DFT results

Formula & Space group & Functional & Atomic volume [Å^3/atom] & measured \\
\hline
CaMn2O4 & Pbcm, orthorhombic & revPBE+D3 & 10.9 & volume = 10.64 Å³/atom (2 K, diffraction) \\
NbAu2 & P6/mmm & vdW-DF-cx & 16.9 & volume = 16.89 Å³/atom (diffraction) \\
Ba2B6O9(OH)4 & P21, monoclinic & LAK & 10.1 & volume = 9.86 Å³/atom (296 K, diffraction) \\
dicesium tin hexaiodide & Fm-3m, cubic & vdW-DF2 & 48.8 & volume = 43.67 Å³/atom (293 K, diffraction) \\
B2 RuGa & Pm-3m, cubic & optB88-vdW & 13.9 & volume = 13.64 Å³/atom (diffraction) \\
SmBiW2O9 & Pnma, orthorhombic & BEEF-vdW & 14.8 & volume = 14.09 Å³/atom (293 K, diffraction) \\
BaSnS2 & P21/c, monoclinic & HSE06 & 29.7 & volume = 28.57 Å³/atom (diffraction) \\
calcite (calcium carbonate) & - & vdW-DF3-opt2 & 12.2 & volume = 12.24 Å³/atom (diffraction) \\
orthorhombic osmium diboride & - & PBEsol & 9.1 & volume = 9.14 Å³/atom (diffraction) \\
A15 Mo3Al & - & revTPSS & 15.0 & - \\
Heusler Ru2TiSn & Fm-3m & RPBE & 15.9 & - \\
aluminium tungstate & Pbcn, orthorhombic & LDA & 15.0 & - \\
KBOC & R3m, rhombohedral & HSE06 & 13.1 & volume = 12.91 Å³/atom (293 K, diffraction) \\
lutetium sesquioxide & Ia-3, cubic & HSEsol & 13.7 & volume = 14.04 Å³/atom (diffraction) \\
hauerite (manganese disulphide) & Pa-3, cubic & PBE+D3 & 13.6 & volume = 18.76 Å³/atom (diffraction) \\
BeSO4 & I-4 & HSE06 & 12.0 & volume = 11.59 Å³/atom (diffraction) \\
chalcopyrite CuInSe2 & I-42d & BLYP & 27.2 & volume = 24.30 Å³/atom (293 K, diffraction) \\
L12 LaPd3 & Pm-3m & MS2 & 18.0 & volume = 18.85 Å³/atom (diffraction) \\
forsterite (dimagnesium silicate) & Pnma, orthorhombic & vdW-DF2 & 10.9 & volume = 10.31 Å³/atom (77 K, diffraction) \\
cubic Laves phase GdPt2 & - & MACE-MPA-0 (a learned potential that was trained on PBE), at its own relaxed structure and not DFT's & 19.2 & volume = 18.54 Å³/atom (diffraction) \\
TlHgCl3 & Pnma & rVV10 & 27.5 & - \\
chromium monosilicide & P213, cubic & r²SCANh & 12.5 & volume = 12.33 Å³/atom (diffraction) \\
B2 MgAg & Pm-3m, cubic & SCAN & 17.5 & volume = 18.00 Å³/atom (diffraction) \\
B20 PdGa & - & rVV10 & 15.7 & volume = 14.68 Å³/atom (295 K, diffraction) \\